DFT results

## (101) Ca2GeB2O7 surface (space group P-421m), top layer O (out of BO3), then Ca, BO2 (out of BO3) and GeO, from the bulk band edges
r²SCAN results
ionization potential (IP): 6.83 eV

## tellurobismuthite (Bi2Te3), Pb incorporated on the Bi sublattice (PbBi)
HSE06 results
acceptor ionization energy (0/-1): 0.00 eV
(0/-1) CTL below the CBM: 0.87 eV

## Au2O3 (space group Fdd2)
r²SCAN results
cell volume per atom: 13.2 A^3/atom
measured: volume = 12.95 Å³/atom (diffraction)

## NbS3 (space group P21/c), F incorporated on the S sublattice (FS), on the 4e position, fractional coordinates 0.13, 0.07, 0.92
r2SCAN+rVV10 with HSE06 band edges results
remark: further charges may be stable
PL band width W(300 K) for hole capture by the -1 state: 0.28 eV